Computed values

Crystal & Symmetry & Case & Theory & Remark & Result & experiment \\
\hline
tetragonal RuSn2 & I4/mcm & +1% isotropic strain within the (110) plane & BEEF-vdW & - & DOS within ~0.2 eV of E_F 0.701 states/eV per atom; ΔE vs. the undeformed cell 2.431 meV atom⁻¹; avg. in-plane stress (+ = tension) 1.933 GPa & - \\
tetragonal Nb2Pt & I4/mcm & - & PET-MAD-S 1.6 (machine-learned potential) & - & E_f -0.5 eV atom⁻¹ & - \\
rock-salt ZrO & Fm-3m & - & MS2 & - & mean atomic volume 12 Å3/atom & volume 12.33 Å³/atom (diffraction) \\
tetragonal CoPt5Ni2 & I4/mmm & - & DFT-LDA & - & magnetic moment per atom 0.6 Bohr magnetons per atom & - \\
monoclinic BaCu2SiTe3Se & Cm & - & r²SCAN & - & lowest zone-center optical phonon frequency (negative if imaginary) 24.01 cm-1 & - \\
fergusonite LaNbO4 & - & - & GGA-PBEsol & - & mean atomic volume 14 Å3/atom & volume 13.85 Å³/atom (diffraction) \\
Mg2Cu2SnSb & P-4m2 & - & PET-OMAD-S (machine-learned potential) & - & B_0 69 GPa & - \\
RbSrIrH6 & F-43m & - & r²SCAN & without LO-TO splitting & highest optical phonon frequency at Γ 2026 cm-1 & - \\
Hf2ZrNbN4 & P-6m2 & - & r²SCAN+D3(BJ)-ATM+SOC & - & mean atomic volume 11 Å3/atom & - \\
MgCu5 & P6/mmm & - & SevenNet-0 (machine-learned potential) & - & E_f 0.0 eV atom⁻¹ & - \\
orthorhombic TaPd2 & Cmcm & +0.8% isotropic strain within the (001) plane & MACE-MPA-0 (machine-learned potential) & doubtful & ΔE vs. the undeformed cell 2.874 meV atom⁻¹; avg. in-plane stress (+ = tension) 3.512 GPa & - \\
monoclinic CdSnZn2Te4 & C2/m & +1% isotropic strain within the (010) plane & GGA-PBEsol & - & lowest zone-center optical phonon frequency (negative if imaginary) 45.35 cm-1 & - \\
monoclinic Cu3Si2 & C2/m & - & HSE & doubtful: it includes the strain energy of another functional's geometry & E_f 0.1 eV atom⁻¹ & - \\
rhombohedral GeSb2S4 & R-3m & - & r²SCAN+rVV10 & - & mean atomic volume 23 Å3/atom & - \\
hexagonal Ge5C & P-6m2 & lattice parameters set to Si5C values & GGA-PBEsol & - & DOS within ~0.4 eV of E_F 0.170 states/eV per atom & - \\
tetragonal ordered Sc0.2Al0.8N & I-4m2 & -1.5% [100] uniaxial strain & AK13 & - & calculated band-gap energy 3.6 eV & Sc0.2Al0.8N (alloy, P63mc): band gap 5.0 eV (film, absorption edge from spectroscopic ellipsometry) \\
trigonal In3AlAs2Sb2 & P3m1 & -1% [0001] uniaxial strain & GGA-PBEsol & without LO-TO splitting & highest optical phonon frequency at Γ 331 cm-1 & - \\
tetragonal SrCdAgSn2 & I-4m2 & - & GGA-PBEsol & - & mean atomic volume 26 Å3/atom & - \\
tetragonal Sr2ZnTe2F2 & P-4m2 & +3.6% isotropic strain within the (100) plane & GGA-PBEsol & - & lowest zone-center optical phonon frequency (negative if imaginary) 56.63 cm-1 & - \\
rhombohedral FrBiCl6 & R-3 & - & GGA-PBEsol & doubtful & ⟨ε_∞⟩ 3.998; directionally averaged long-wavelength refractive index 2.000 & - \\
orthorhombic ZrGeO4 & Cmmm & -0.75% isotropic strain within the (010) plane & mBEEF & - & ΔE vs. the undeformed cell 4.044 meV atom⁻¹; avg. in-plane stress (+ = tension) -5.235 GPa & - \\
MgZn2CdSTe3 & Pm & - & PET-MAD-S 1.6+D3(BJ) (machine-learned potential) & - & B_0 48 GPa & - \\
CdAlGaSe2Te2 & C2 & - & GGA-PBEsol & - & mean atomic volume 28 Å3/atom & - \\
monoclinic TlInPbBr2I2 & Cm & - & DFT-LDA & doubtful: it includes the strain energy of another functional's geometry & E_f -0.8 eV atom⁻¹ & - \\
trigonal Mg3Cd2HgS6 & P3m1 & - & r²SCAN+rVV10 & - & mean atomic volume 24 Å3/atom & - \\
cubic Ni2Bi & Fd-3m & - & HSE & - & calculated band-gap energy 0.0 eV & - \\
tetragonal Al2CTe & I-42d & - & PET-OMat-S (machine-learned potential) & - & mean atomic volume 19 Å3/atom & - \\
monoclinic BeZnPbTe3 & Cc & - & SCAN+rVV10 & - & calculated minimum vertical band gap 1.658 eV & - \\
Cs3LaSc2S6 & Cm & - & DFT-LDA & - & E_f -1.9 eV atom⁻¹ & - \\
Rh2In3 & P-3m1 & - & r²SCAN & - & length of lattice vector a 4.488 angstrom; cell parameter along the c axis 5.493 angstrom; mass per unit volume 9.536 g/cm3; avg. NN distance r_NN 2.723 angstrom; minimum distance from In to its nearest neighbors 2.719 angstrom; maximum distance from In to its first-shell neighbors 3.236 angstrom & - \\
fcc Ir & Fm-3m & -1.5% [111] uniaxial strain & r²SCAN+D3(BJ) & - & DOS within ~0.2 eV of E_F 0.865 states/eV per atom; Fermi velocity averaged over the Fermi surface 8.266 10⁵ m/s; direction-averaged ω_p 10.96 eV; in-plane Drude plasma frequency 10.96 eV; intraband plasma energy for polarisation parallel to the c axis 10.95 eV; orientationally averaged ρλ figure of merit 3.699 10⁻¹⁶ Ω m² & Ir (Fm-3m): product of resistivity and mean free path 3.8 10⁻¹⁶ Ω m² (film, 295 K, by Fuchs' model, Fuchs-Sondheimer fit of resistivity against thickness) \\
hexagonal PdZn5 & P-62m & - & SevenNet-0 (machine-learned potential) & doubtful: it relaxed to a cell whose proportions differ from the given one's by over 8% & mean atomic volume 15 Å3/atom & - \\